Simulation summary

We ran DFT (r2SCAN) on Ba3RhAs3 (No. 67) (remark: the magnetic order is undecided) and found that its maximum on-site magnetic moment is 0.17 μ_B, its J_s is 0.02 T and its magnitude of the spin polarization at the Fermi level is 27 %.
We ran r²SCAN, by a search for non-collinear orders on LaFeSi (No. 187) and found that its net moment μ_net with unconstrained spin directions is 0.46 μB per formula unit.
When Sn2GeO4 (No. 2) is calculated with r²SCAN+rVV10, the ΔH_f is -1.62 eV/atom.
We ran DFT-PBEsol on In2B (No. 2) and found that its magnetic moment per atom is 0.00 μ_B/atom.
When Ti3V2N5 (No. 194) (double counting: following, bands: pbesol, kelvin: 600) is calculated with PBEsol+DMFT at 600 K, the minimum of the magnetic-ion character at the VBM and at the CBM (DMFT, 0 if gapless or if the gap is set by a wide band) is 0.00 %.
When TlAgCd6O8 (No. 225) (start: HSE06) is calculated with G₀W₀@HSE06 with spin-orbit coupling, the G0W0 class margin is 0.38 eV, the E_inv (G0W0, negative for inverted bands) is -0.38 eV and the persistent inversion energy in the single-shot GW approximation is -0.38 eV.
We ran diffusion Monte Carlo on cohesion (with LDA's fixed nodes, against r²SCAN) on alpha-AlAsO4 and found that its ΔE_coh (DMC − DFT) is 0.05 eV/atom.
When TiTaC (No. 11) is calculated with DFT (r2SCAN), the magnetic moment per atom is 0.00 μ_B/atom.
We ran r²SCAN+U on TiV2O6 (No. 58) and found that its maximum on-site magnetic moment is 0.81 μ_B, its J_s is 0.00 T and its E(lowest non-FM order) − E(FM) is -2 meV per magnetic atom.
When Ag2NbO3 (No. 28) is calculated with r²SCAN+rVV10, the volume is 14.5 Å^3/atom.
When TlOsO3 (R-3) is calculated with DFT (r2SCAN), the volume is 17.3 Å^3/atom.
We ran r²SCAN+rVV10 on Pt3InAs5 (No. 14) and found that its mass density is 10.59 g cm⁻³, its formation energy with respect to competing phases is 93 meV/atom, its E_coh is 4.54 eV/atom and its density of states at the Fermi level is 0.10 per eV per atom.
We ran derived from a Pourbaix diagram (r²SCAN, with tabulated energies of ions and oxides) on cattierite (CoS2) and found that its maximum Pourbaix decomposition energy per Co atom at pH 0 from −0.2 to 0.2 V is 1.15 eV.
When MgZnSnSb2Te (No. 156) is calculated with r²SCAN+rVV10, the ΔH_f is -0.34 eV/atom.
We ran PET-MAD, harmonic, on a structure that the potential relaxed and DFT didn't on NiAlAsSe (No. 164) and found that its lowest Γ-point optical phonon frequency from a machine-learned potential (negative if imaginary) is 25 1/cm, its ω_max(Γ) (MLIP, no LO-TO splitting) is 428 1/cm, its lowest phonon frequency at cell-doubling wavevectors from a machine-learning potential (negative if imaginary) is 8 1/cm, its frequency of the most unstable phonon mode with a machine-learned interatomic potential (negative, or 0 if all modes are stable) is 0 1/cm, its MLIP maximum phonon frequency is 430 1/cm and its MLIP-predicted mean phonon wavenumber is 197 1/cm.
We ran r²SCAN+rVV10 on ZrMo2O7 (No. 14) (non-spin-polarized) and found that its volume is 11.5 Å^3/atom.
We ran DFT (r2SCAN) on the Ba3Mn2As2Te2(10-17) surface (No. 166) and found that its specific surface energy is 0.30 J/m².
When CuMnRhO4 (No. 74) is calculated with r²SCAN+rVV10, the bulk elastic modulus is 186 GPa.
We ran DFT (r2SCAN) on the SrSi6(001) surface (No. 63) and found that its E_vac − E_F is 2.88 eV.
When ScTiPt2 (Cmcm) is calculated with DFT (r2SCAN), the ΔH_f is -1.15 eV/atom.
When the Al2(CN2)3(01-12) surface (No. 167) is calculated with DFT (r2SCAN), the VBM depth below vacuum is 6.83 eV.
We ran DFT (r2SCAN) on Sc16IrZnGa6Al8 (No. 225) and found that its volume is 18.7 Å^3/atom.
When PtSc2ZrO6 (Cmmm) is calculated with DFT (r2SCAN), the modulus of rigidity is 79 GPa and the E-modulus is 211 GPa.
We ran r²SCAN+rVV10 on NiCu2GeP4 (No. 4) and found that its ΔH_f is -0.20 eV/atom.